Simulation summary

We ran HSE06 on C2Ca in I4/mmm and found that its calculated bandgap is 2.61 eV.
We ran HSE06 on BH4P in P31 and found that its calculated bandgap is 6.49 eV.
We ran HSE06 on Ge3Te5Zn2 in R3m and found that its calculated bandgap is 1.28 eV.
When AgSbTe2 in P-421m is calculated with HSE06 (remark: without spin-orbit coupling), the calculated bandgap is 0.27 eV. As measured, AgSbTe2 (rocksalt, Fm-3m) has a band gap of 0.01 eV.
We ran r2SCAN on FN2Nb2O in C2/m and found that its calculated bandgap is 0.00 eV.
We ran HSE06 on AuO4Ta in C2/c and found that its calculated bandgap is 2.53 eV.
We ran HSE06 on Ag2O3Pt in Cm and found that its calculated bandgap is 1.83 eV.
We ran HSE06 on Ge2Na6PdS8 in P-1 and found that its calculated bandgap is 2.92 eV.
We ran r²SCAN+rVV10 on S3Sc2 in R-3c and found that its calculated bandgap is 1.88 eV. Experimentally, S3Sc2 (Fddd) has a band gap of 2.78 eV.
When F2Ni in Pbcn is calculated with HSE06, the calculated bandgap is 6.07 eV. When F2Ni (P42/mnm) is measured, the band gap is 9.0 eV.
We ran r²SCAN+rVV10 on Cd9Ga4Te11 in Pmm2 and found that its calculated bandgap is 0.29 eV.
When O13Pb4Sb2Sn2 in C2221 is calculated with r2SCAN, the calculated bandgap is 1.82 eV.
When In2Se3Sn in P3m1 is calculated with HSE06, the calculated bandgap is 0.81 eV.
We ran HSE06 on Ga4O10Pb2Si in Fdd2 and found that its calculated bandgap is 5.17 eV.
When F7PSi in P1 is calculated with HSE06, the calculated bandgap is 7.60 eV.
When AgBa in Cmcm is calculated with r²SCAN+rVV10, the calculated bandgap is 0.00 eV.
We ran HSE06 on CdPb2S3 in P-3m1 and found that its calculated bandgap is 1.32 eV.
We ran HSE06+D3 on As2BaZn2 in Pnma and found that its calculated bandgap is 0.71 eV. In experiments on As2BaZn2 (tetragonal ThCr2Si2-type (beta), I4/mmm), the band gap is 0.23 eV (ceramic, four-probe dc conductivity).
We ran HSE06 on HN2P in I212121 and found that its calculated bandgap is 6.15 eV.
We ran r2SCAN on Li5Be2B2 in P-3m1 and found that its calculated bandgap is 0.00 eV.
We ran r²SCAN+rVV10 on Bi7Te in Pnnm and found that its calculated bandgap is 0.00 eV.
When Li13I17 in C2 is calculated with G0W0 with spin-orbit coupling, the calculated bandgap is 2.74 eV.
When Al6B8Be2O27Sr4 in R32 is calculated with PBE0, the calculated bandgap is 7.02 eV.
When Ga3AlP4 in Pmn21 is calculated with HSEsol, the calculated bandgap is 2.07 eV.